First-principles data

Compound	Symmetry	System	Functional	Remark	Cell volume per atom [Å^3/atom]	measured
iron	Im3̄m	-	DFT-LDA	-	10.4	volume = 11.64 Å³/atom (10 K, diffraction)
Ir5CoAl6	Cmmm	-	PET-OMat-S (machine-learned potential)	-	13.4	-
ScInSiGeO₇	P1	-	DFT (PBE)	-	12.6	-
cadmium zinc sulfide CdZn₂S₃	I4̄m2	+1% equibiaxial strain in (001)	Stillinger-Weber (force field)	-	21.5	-
Heusler-type trimanganese silicide	-	-	PET-OMat-S (machine-learned potential)	-	11.1	volume = 11.67 Å³/atom (diffraction)
tetragonal barium titanate	-	pressurized to 8 GPa	rigid-ion Morse (force field)	doubtful	12.3	BaTiO3 (P4mm) at ambient pressure: volume = 12.86 Å³/atom (diffraction)
Ru-Cu-Al compound RuCu₄Al₁₀	R3̄m	-	MACE-MPA-0 (machine-learned potential)	-	16.4	-
In₃Ga₂P₂As₃	R3m	-	r²SCAN+rVV10	-	24.8	-
indium suboxide	Pn3̄m	-	revTPSS	-	21.4	-
ordered Zr₀.₂₅Ti₀.₇₅O₂	P2	pressurized to 10 GPa	MACE-MPA-0 (machine-learned potential)	-	10.5	-
InAlSb2	P3m1	-1% uniaxial strain along [11-20]	r2SCAN meta-GGA	-	32.1	-
Au-Cu-Sn compound AuCuSn₂	P3m1	-	r2SCAN meta-GGA	-	20.7	-
indium gallium aluminum phosphide In₂GaAlP₄	P1	Cm ordered phase, 46% dissimilar pairs	GFN1-xTB (tight binding)	-	23.9	-
Cu-In compound CuIn	Pm3̄m	-	PET-OMAD-S (machine-learned potential)	-	16.7	-
Pd-Au-In-Sn compound Pd₂Au₃In₂Sn₃	P2/m	-	DFT (PBEsol)	-	20.6	-
Nb-W-Mo compound Nb₃W₄Mo	Cmm2	+1% equibiaxial strain in (001)	vdW-DF	-	17.4	-
Al₂B₂N₃P	P3m1	-	PET-OMat-S (machine-learned potential)	-	10.0	-
orthorhombic arsenic	-	-	r²SCAN+rVV10	doubtful: it relaxed to a cell whose proportions differ from the given one's by over 8%	23.6	volume = 22.43 Å³/atom (diffraction)
Na₅AuO₂S	P4/mmm	-2.4% equibiaxial strain in (001)	DFT (PBE)	-	19.3	-
lead magnesium sulfide PbMgS₂	P3m1	-	MACE-MPA-0 (machine-learned potential)	-	29.1	-
GeSiCSn	Pmm2	pressurized to 4 GPa	DFT (PBE)	-	17.7	-
In₇CCl₁₂	R3̄	-	PET-MAD-S 1.6 (machine-learned potential)	-	26.1	-
strontium calcium hafnium oxide SrCaHf₂O₆	Fm3̄m	-	SCAN	-	13.5	-
AlCu	Pm-3m	at 6 GPa	optB86b-vdW	-	12.6	AlCu (C2/m) at ambient pressure: volume = 14.03 Å³/atom (diffraction)
Li2MgI4	P-42m	-	DFT (PBEsol)	-	35.4	-
tantalum tungsten molybdenum carbide TaW₂Mo₃C₆	P3m1	-	MACE-MPA-0 (machine-learned potential)	-	10.5	-
MgCdGe2O4	P4mm	-	rev-vdW-DF2	-	12.9	-
ordered Hf₀.₇₅Zr₀.₂₅O₂	Amm2	-2% [001] uniaxial strain	DFT (PBEsol)	-	10.8	-
ordered In₀.₂₅Ga₀.₇₅Se	P3m1	+2.4% [112̄0] uniaxial strain	r²SCAN+rVV10	-	25.9	-
In₃Al₃P₃Sb₂As	Amm2	-	r2SCAN meta-GGA	-	26.0	-
V-Co compound VCo₃	I4/mmm	-	MACE-MPA-0 (machine-learned potential)	-	11.1	VCo3 (P6/mmm): volume = 11.21 Å³/atom (diffraction)
fergusonite lanthanum niobate	C2/c	+3% equibiaxial strain in (001)	DFT (PBEsol)	-	14.0	unstrained LaNbO4 (C2/c): volume = 13.95 Å³/atom (diffraction)